| formula | space group | system | theory | remark | mean atomic volume [A^3/atom] | experiment |
|---|---|---|---|---|---|---|
| ordered Ge0.5Si0.5O2 | C2/m | - | GGA-PBEsol | - | 8.6 | - |
| MgZnSi2O6 | Cm | - | GGA-PBEsol | - | 10.2 | - |
| MgTe | Fm-3m | - | PET-MAD-S 1.6+D3(BJ) (machine-learned potential) | - | 25.7 | MgTe (P63mc): volume 33.00 Å³/atom (diffraction) |
| PtPdSi2 | Pmn2_1 | +0.8% uniaxial strain along [100] | PET-MAD-S 1.6 (machine-learned potential) | - | 14.9 | - |
| CrFeNi2P2 | P-62m | -3% biaxial strain in the (0001) plane | GGA-PBE | - | 10.9 | - |
| Hf2CTa | Imm2 | - | MACE-MPA-0 (machine-learned potential) | - | 16.5 | - |
| NiAs-type PtSb | - | -1% biaxial strain in the (11-20) plane | GGA-PBE | - | 21.2 | unstrained PtSb (P63/mmc): volume 20.10 Å³/atom (diffraction) |
| Li3Co2AuO6 | C2/m | - | GGA-PBEsol | - | 9.3 | - |
| CoNi5Cu2Al8 | Cmmm | - | GGA-PBEsol | - | 11.9 | - |
| Sn2Pb2SSe3 | Pm | at 2 GPa | LDA | - | 24.5 | - |
| RuPdGe2 | Pmn2_1 | -0.75% biaxial strain in the (100) plane | RPBE | - | 15.8 | - |
| SnSi7 | P-43m | - | LDA | - | 21.2 | - |
| ordered GaSb0.75P0.25 | P-43m | - | GGA-PBEsol | - | 26.3 | - |
| infinite-layer SrFeO2 | P4/mmm | no spin | optB88-vdW | - | 12.9 | SrFeO2 (P4/mmm): volume 13.84 Å³/atom (diffraction) |
| NaCl-type KBr | - | at 2 GPa | r²SCAN | - | 32.7 | KBr (Fm-3m) at ambient pressure: volume 35.69 Å³/atom (diffraction) |
| CuAu-I ordered InGaAs2 | P-4m2 | - | GGA-PBE | - | 26.6 | - |
| PtNi5 | Cmmm | +2% uniaxial strain along [001] | GGA-PBE | - | 11.8 | - |
| TaPbSe2 | P-6m2 | - | GGA-PBE | - | 25.0 | volume 23.96 Å³/atom (diffraction) |
| Fe7Si4 | P-6m2 | - | r²SCAN | doubtful | 12.1 | - |
| FeNiS4 | P2/m | - | MACE-MPA-0 (machine-learned potential) | - | 14.0 | - |
| LaScSi | I4/mmm | - | PET-OMAD-S (machine-learned potential) | - | 24.3 | - |
| CoCuTe3 | C2/m | -1% biaxial strain in the (001) plane | rev-vdW-DF2 | - | 21.8 | - |
| RuCo2Si6 | P-3m1 | -1.5% uniaxial strain along [0001] | MACE-MPA-0 (machine-learned potential) | - | 13.6 | - |
| NbMo2N3 | P-6m2 | +0.5% biaxial strain in the (10-10) plane | GGA-PBEsol | - | 10.1 | - |
| dolomite-type BaB2TiO6 | - | - | GGA-PBEsol | - | 11.9 | volume 11.92 Å³/atom (diffraction) |
| ordered Cd0.75Zn0.25Se | P3m1 | - | GGA-PBEsol | - | 26.8 | - |
| MoSSe | P-6m2 | - | SevenNet-0+D3(BJ) (machine-learned potential) | - | 18.6 | - |
| HfZr2NbO8 | Pmm2 | -0.8% uniaxial strain along [001] | MACE-MPA-0 (machine-learned potential) | - | 11.3 | - |
| YGaAl2O6 | R32 | R32 order with 100% unlike pairs | MACE-MPA-0 (machine-learned potential) | - | 10.6 | - |
| CdI2-type HfSe2 | - | - | LDA | - | 23.2 | - |
| ordered Sn0.5Ge0.5 | P3m1 | -2.4% biaxial strain in the (0001) plane | GGA-PBEsol | - | 27.6 | - |
| Cu2ScAlO4 | P-3m1 | - | rigid-ion Morse (force field) | - | 11.3 | - |